compound; symmetry; system; lab value; method; remark; highest-frequency Γ mode without LO–TO splitting [cm-1]
InGa4Bi5; I-4m2; on the lattice of InGa4Sb5; -; DFT (PBEsol); without LO-TO splitting; 209
trigonal NaKSeS; P3m1, No. 156; -; -; PET-MAD-S 1.6 (machine-learned potential); without LO-TO splitting; 333
alpha-VIr; -; -; -; HSE12s; without LO-TO splitting; 409
AlInO2; I4mm; +1% uniaxial strain along [110]; -; DFT (PBEsol); without LO-TO splitting; 612
orthorhombic KLiCu2Br4; I222, No. 23; +0.5% uniaxial strain along [010]; -; DFT (PBEsol); without LO-TO splitting; 304
CsYSTe; R3m; -; -; PET-MAD-S 1.6 (machine-learned potential); without LO-TO splitting; 238
tetragonal GaAlPBi; P-4m2, No. 115; -; -; DFT (r2SCAN); without LO-TO splitting; 385
monoclinic Mg2La2Cu2Si3Ge; C2, No. 5; on the lattice of Mg2La2Ag2Si3Ge; -; PET-MAD-S 1.6 (machine-learned potential); without LO-TO splitting; 342
tetragonal Mg4NiGa; I422, No. 97; -; -; PET-OMat-S (machine-learned potential); without LO-TO splitting; 282
trigonal P2O2S; P-3m1, No. 164; -; -; DFT (r2SCAN); without LO-TO splitting; 1221
trigonal Cd6S2Se3Te; P3m1, No. 156; -; -; PET-OMat-S (machine-learned potential); without LO-TO splitting; 266
Be2LiGaSe4; I-42m; -; -; hybrid DFT (HSE06); without LO-TO splitting; 524
orthorhombic Ge3C; Imm2, No. 44; -; -; DFT-LDA; without LO-TO splitting; 665
tetragonal CsRbBr2F2; I4mm, No. 107; -; -; DFT (PBEsol); without LO-TO splitting; 291
AlB2-type calcium disilicide; -; -; CaSi2 (layered Zintl phase, R-3m): highest zone-centre phonon = 415 cm⁻¹ (powder, Raman spectroscopy); DFT-LDA; without LO-TO splitting; 431
tetragonal Rb2LiZrOF5; I4mm, No. 107; -; -; DFT (r2SCAN); without LO-TO splitting; 748